Calculated properties

At the PBEsol level, MgGaAl in I4mm shows an elastic Debye temperature θD of 255.1 K. According to PBEsol, AgSn2Br5 in C2/c has an elastic Debye temperature θD of 139.2 K. According to HSE12s, Mg2Rh3In in Cmmm has an elastic Debye temperature θD of 405.3 K. At the PET-OMAD-S (machine-learned potential) level, AuInSn in P42/mmc shows an elastic Debye temperature θD of 103.6 K. According to PBEsol, Ga2AlPN2 in P3m1 has an elastic Debye temperature θD of 518.8 K. At the PBEsol level, CdMg3SeTe3 in P3m1 shows an elastic Debye temperature θD of 180.2 K. At the LDA level, SnGe4C in P3m1 shows an elastic Debye temperature θD of 323.3 K. At the PBEsol level, ZrPdIn2 in P4/mmm shows an elastic Debye temperature θD of 281.5 K. According to PBEsol, Mn2AlSi in I4mm has an elastic Debye temperature θD of 616.2 K. At the PBEsol level, Sc2InAlN4 in P3m1 shows an elastic Debye temperature θD of 471.6 K. At the HSE06 level, magnesium metaniobate in C2/m shows an elastic Debye temperature θD of 461.1 K. According to PBEsol, Pb3CaTe4 in Cmmm has an elastic Debye temperature θD of 188.3 K. At the HSE06 level, Ti2TaAl5 in Pmm2 shows an elastic Debye temperature θD of 531.3 K. At the HSE06 level, Nb2PdSi2 in Immm shows an elastic Debye temperature θD of 514.5 K. At the PBEsol level, Cd4SSeTe2 in I-42m shows an elastic Debye temperature θD of 174.8 K. At the PBEsol level, CdSc2S4 in P-42m shows an elastic Debye temperature θD of 205.0 K. At the PBEsol level, In2BiTe in R-3m shows an elastic Debye temperature θD of 171.8 K. According to GFN1-xTB (tight binding), Sn4PbGeSi2 in I-4 has an elastic Debye temperature θD of 190.2 K. At the PBEsol level, CoCuAl5 in Cm shows an elastic Debye temperature θD of 419.1 K. At the PBEsol level, VAlC2 in P3m1 shows an elastic Debye temperature θD of 641.9 K. At the r2SCAN level, Na3LiZn2Ge2Se8 in P1 shows an elastic Debye temperature θD of 185.7 K. At the PBEsol level, zirconium trialuminide in R-3m shows an elastic Debye temperature θD of 539.4 K. Measurements on ZrAl3 (I4/mmm) find a Debye temperature of 575 K (from elastic constants, from measured room-temperature elastic constants). According to PBEsol, ScPt2Ga in I-4m2 has an elastic Debye temperature θD of 237.7 K. At the PBEsol level, MgPd2Ga in Cmcm shows an elastic Debye temperature θD of 277.7 K.